DFT results

Q: What does PET-OMAD-S (machine-learned potential) give for Cd2BeSe3 [#156] (remark: without LO-TO splitting)?
A: The maximum zone-center phonon frequency (no LO-TO splitting) is 534 cm^-1.

Task: estimate the HISS result for Cu2AsTe [#187] (remark: without LO-TO splitting).
Answer: maximum zone-center phonon frequency (no LO-TO splitting) 212 cm^-1

Task: estimate the PET-MAD-S 1.6 (machine-learned potential) result for Al2Ga2N3As [#156] (under 5 GPa) (remark: without LO-TO splitting).
Answer: maximum zone-center phonon frequency (no LO-TO splitting) 725 cm^-1

Q: What does r²SCAN give for RhNa2CsCl6 [#148] (remark: without LO-TO splitting)?
A: The maximum zone-center phonon frequency (no LO-TO splitting) is 310 cm^-1.

Task: estimate the PET-OMat-S (machine-learned potential) result for Al2In3P3Sb2 [#160] (using the In3Al2As3Sb2 cell parameters) (remark: without LO-TO splitting).
Answer: maximum zone-center phonon frequency (no LO-TO splitting) 378 cm^-1

Task: estimate the GGA-PBEsol result for Ni2LaP2 [#139] (using the ZrNi2P2 cell parameters) (remark: without LO-TO splitting).
Answer: maximum zone-center phonon frequency (no LO-TO splitting) 430 cm^-1

In the lab, unstrained GaN (F-43m) shows a highest zone-centre phonon of 552 cm⁻¹.
Task: estimate the GGA-PBEsol result for cubic gallium mononitride (+2.25% uniaxial deformation along [111]) (remark: without LO-TO splitting).
Answer: maximum zone-center phonon frequency (no LO-TO splitting) 531 cm^-1

Q: What does HSE give for RhLiNa2H6 [#164] (biaxially strained by -0.8% in the (0001) plane) (remark: without LO-TO splitting)?
A: The maximum zone-center phonon frequency (no LO-TO splitting) is 1937 cm^-1.

Q: What does r²SCAN give for Cu2GeTe3 (copper germanium telluride) [#44] (remark: without LO-TO splitting)?
A: The maximum zone-center phonon frequency (no LO-TO splitting) is 220 cm^-1.

Task: estimate the GGA-PBEsol result for AlIn4PSb4 [#160] (remark: without LO-TO splitting).
Answer: maximum zone-center phonon frequency (no LO-TO splitting) 314 cm^-1

Task: estimate the r²SCAN result for ZnAg4 [#71] (remark: without LO-TO splitting).
Answer: maximum zone-center phonon frequency (no LO-TO splitting) 158 cm^-1

Task: estimate the PET-OMAD-S (machine-learned potential) result for Mg2ZrO4 [C2/m] (remark: without LO-TO splitting).
Answer: maximum zone-center phonon frequency (no LO-TO splitting) 698 cm^-1

Q: What does PET-OMat-S (machine-learned potential) give for AlNb2Sc [#123] (remark: without LO-TO splitting)?
A: The maximum zone-center phonon frequency (no LO-TO splitting) is 329 cm^-1.

Task: estimate the PET-MAD-S 1.6+D3(BJ) (machine-learned potential) result for Zr3S2Se4 [#164] (remark: without LO-TO splitting).
Answer: maximum zone-center phonon frequency (no LO-TO splitting) 323 cm^-1

Task: estimate the r²SCAN result for Mo5Lu [#123] (uniaxial [100] strain of +1%, laterally clamped) (remark: without LO-TO splitting).
Answer: maximum zone-center phonon frequency (no LO-TO splitting) 262 cm^-1

Q: What does GGA-PBEsol give for Mg2Hg2S3Se [R3m] (-2% biaxial strain in the (11-20) plane) (remark: without LO-TO splitting)?
A: The maximum zone-center phonon frequency (no LO-TO splitting) is 360 cm^-1.

Task: estimate the PET-OMat-S (machine-learned potential) result for CdSiBi2 [#122] (uniaxial [100] strain of +2%, laterally clamped) (remark: without LO-TO splitting).
Answer: maximum zone-center phonon frequency (no LO-TO splitting) 274 cm^-1

Task: estimate the PET-MAD-S 1.6 (machine-learned potential) result for Ag3Fr2Cl5 [#12] (using the Fr2Na3Cl5 cell parameters) (remark: without LO-TO splitting).
Answer: maximum zone-center phonon frequency (no LO-TO splitting) 174 cm^-1

Task: estimate the GGA-PBEsol result for Co2SrAs2 [#139] (remark: without LO-TO splitting).
Answer: maximum zone-center phonon frequency (no LO-TO splitting) 286 cm^-1

Q: What does GGA-PBEsol give for HfSeH2 [R3m] (remark: without LO-TO splitting)?
A: The maximum zone-center phonon frequency (no LO-TO splitting) is 1404 cm^-1.

Task: estimate the PET-OMat-S (machine-learned potential) result for Ti4RhCu [P4/mmm] (remark: without LO-TO splitting).
Answer: maximum zone-center phonon frequency (no LO-TO splitting) 326 cm^-1

Q: What does HSE give for Al3Ga2As5 [#8] (-0.8% uniaxial deformation along [100]) (remark: without LO-TO splitting)?
A: The maximum zone-center phonon frequency (no LO-TO splitting) is 376 cm^-1.

Q: What does rev-vdW-DF2 give for CuLaSe2 [#166] (remark: without LO-TO splitting)?
A: The maximum zone-center phonon frequency (no LO-TO splitting) is 299 cm^-1.

Task: estimate the r²SCAN result for La4Se3O4 [Amm2] (-1.6% biaxial strain in the (010) plane) (remark: without LO-TO splitting).
Answer: maximum zone-center phonon frequency (no LO-TO splitting) 486 cm^-1